W2MoGeC4 in P3m1 by r2SCAN → density of states within about 0.2 eV of the Fermi level 0.487 states/eV per atom
ReV3 in Fm-3m, No. 225 by r²SCAN-L → density of states within about 0.2 eV of the Fermi level 1.010 states/eV per atom, mean Fermi velocity 4.383 10⁵ m/s
Ta2Mo in P4/mmm by PBEsol → density of states within about 0.2 eV of the Fermi level 0.908 states/eV per atom, Drude plasma energy (mean over directions) 7.062 eV, Drude plasma energy (in the basal plane) 7.713 eV, Drude plasma energy (along c) 5.535 eV, resistivity times mean free path, ρλ (mean over directions) 6.480 10⁻¹⁶ Ω m², resistivity times mean free path, ρλ (in the basal plane) 5.377 10⁻¹⁶ Ω m²
CuRu2W in Cmcm, No. 63 by PBEsol → density of states within about 0.2 eV of the Fermi level 0.928 states/eV per atom, shear modulus (Hill average) 103.0 GPa, Young's modulus (Hill average) 277.1 GPa, Poisson's ratio (Hill average) 0.345, longitudinal speed of sound in a polycrystal 5.590 km/s, transverse speed of sound in a polycrystal 2.719 km/s
LaAg in Pm-3m, No. 221 by PBEsol → density of states within about 0.2 eV of the Fermi level 1.090 states/eV per atom, mean Fermi velocity 4.577 10⁵ m/s, shear modulus (Hill average) 14.54 GPa, Young's modulus (Hill average) 40.21 GPa, elastic constant C11 66.54 GPa, elastic constant C12 52.71 GPa; vs lab value: C11 60.3 GPa (270 K, elastic constant measurement), C12 43.2 GPa (270 K, elastic constant measurement)
FeB in Cmcm, No. 63, +2.25% shear strain between [100] and [001] by r²SCAN+rVV10 → density of states within about 0.2 eV of the Fermi level 0.469 states/eV per atom, mean Fermi velocity 3.895 10⁵ m/s, spin polarisation near the Fermi level -48.42 %, largest spin moment on one atom 2.029 μB, energy relative to the unstrained cell 2.736 meV/atom, shear stress 4.846 GPa; vs lab value: unstrained FeB (Pnma): ordered moment 1.1 μB (for Fe, 4 K, magnetisation)
NiPdGe in P4/nmm, No. 129 by MGGAC → density of states within about 0.2 eV of the Fermi level 0.162 states/eV per atom
CoNiTa4 in I422, No. 97, +0.5% uniaxial strain along [001] by r2SCAN → density of states within about 0.2 eV of the Fermi level 0.888 states/eV per atom
L12 Cu3Pd by BEEF-vdW → density of states within about 0.2 eV of the Fermi level 0.337 states/eV per atom, Drude plasma energy (mean over directions) 7.069 eV, resistivity times mean free path, ρλ (mean over directions) 8.082 10⁻¹⁶ Ω m²
Ti3S2Se3Te in P3m1, No. 156, +3.6% shear strain between [11-20] and [1-100] by HSE06 → density of states within about 0.2 eV of the Fermi level 0.209 states/eV per atom
AlMoV2 in Ama2, No. 40 by optPBE-vdW → density of states within about 0.2 eV of the Fermi level 1.349 states/eV per atom
Ti2MoSi2 in C2/m by HSE06 → density of states within about 0.2 eV of the Fermi level 0.487 states/eV per atom
Al3Fe2Mn in P4/mmm, No. 123, at 4 GPa by PBEsol → density of states within about 0.2 eV of the Fermi level 0.946 states/eV per atom, spin polarisation near the Fermi level -67.40 %, largest spin moment on one atom 2.100 μB
γ-AlTi in P4/mmm, No. 123 by SCAN → density of states within about 0.2 eV of the Fermi level 0.778 states/eV per atom, mean Fermi velocity 4.098 10⁵ m/s
Ni2RuSi3 in P4/mmm, No. 123 by HISS → density of states within about 0.2 eV of the Fermi level 0.172 states/eV per atom
Mg5Pd in P4/mmm by WC → density of states within about 0.2 eV of the Fermi level 0.343 states/eV per atom
Al2InP2Sb in P3m1, No. 156, +3.6% biaxial strain in the (0001) plane, other dimensions held by vdW-DF2 → density of states within about 0.2 eV of the Fermi level 0.093 states/eV per atom, energy relative to the unstrained cell 23.18 meV/atom, mean in-plane stress, positive in tension 3.542 GPa
Hf2Ge in I4/mcm, No. 140, +1% uniaxial strain along [110] by r²SCAN+SOC → density of states within about 0.2 eV of the Fermi level 0.320 states/eV per atom, energy relative to the unstrained cell 1.325 meV/atom, uniaxial stress, positive in tension 2.195 GPa
In2AuCu2 in P3m1, No. 156, on the lattice of Ni2AuIn2 by r2SCAN → density of states within about 0.2 eV of the Fermi level 0.235 states/eV per atom, Drude plasma energy (mean over directions) 7.042 eV, Drude plasma energy (in the basal plane) 7.525 eV, Drude plasma energy (along c) 5.957 eV, resistivity times mean free path, ρλ (mean over directions) 11.98 10⁻¹⁶ Ω m², resistivity times mean free path, ρλ (in the basal plane) 10.85 10⁻¹⁶ Ω m²
CoRhP in P4/nmm, No. 129 by PBEsol+SOC → density of states within about 0.2 eV of the Fermi level 0.797 states/eV per atom
PtV5 in C2/m, No. 12, on the lattice of Ta5Pt by r2SCAN → density of states within about 0.2 eV of the Fermi level 1.077 states/eV per atom
InGaSb2 in P2/m, on the lattice of InAuSb2 by PBEsol → density of states within about 0.2 eV of the Fermi level 0.549 states/eV per atom
Zr2Hf in P-62m, No. 189 by GAM → density of states within about 0.2 eV of the Fermi level 0.908 states/eV per atom
MgYZn2Al in I-4m2 by OFR2 → density of states within about 0.2 eV of the Fermi level 0.422 states/eV per atom
CuLi5 in P4/mmm, No. 123 by PBEsol → density of states within about 0.2 eV of the Fermi level 0.433 states/eV per atom
Pt2V in Cmcm, No. 63 by PBEsol → density of states within about 0.2 eV of the Fermi level 0.935 states/eV per atom, Drude plasma energy (mean over directions) 3.688 eV, resistivity times mean free path, ρλ (mean over directions) 12.02 10⁻¹⁶ Ω m²
hcp Al in P6_3/mmc, No. 194, +0.8% uniaxial strain along [0001] by vdW-DF3-opt1 → density of states within about 0.2 eV of the Fermi level 0.413 states/eV per atom, mean Fermi velocity 15.40 10⁵ m/s, energy relative to the unstrained cell 0.467 meV/atom, uniaxial stress, positive in tension 0.668 GPa
Cu2TiCaGe in I-4m2, No. 119, on the lattice of CaTiIr2Ge by LDA → density of states within about 0.2 eV of the Fermi level 0.560 states/eV per atom
TiZrGe2As2 in P4mm by HSE06 → density of states within about 0.2 eV of the Fermi level 0.287 states/eV per atom, shear modulus (Hill average) 83.77 GPa, Young's modulus (Hill average) 204.8 GPa, elastic constant C11 230.6 GPa, elastic constant C12 78.71 GPa, elastic constant C13 58.61 GPa
Ni2CuTa4 in Cmmm, No. 65 by r²SCAN+rVV10 → density of states within about 0.2 eV of the Fermi level 0.892 states/eV per atom
Al2ZnNi3 in P4/mmm, No. 123 by r²SCAN+rVV10 → density of states within about 0.2 eV of the Fermi level 0.462 states/eV per atom
BaFeRhP2 in I-4m2 by AM05 → density of states within about 0.2 eV of the Fermi level 0.455 states/eV per atom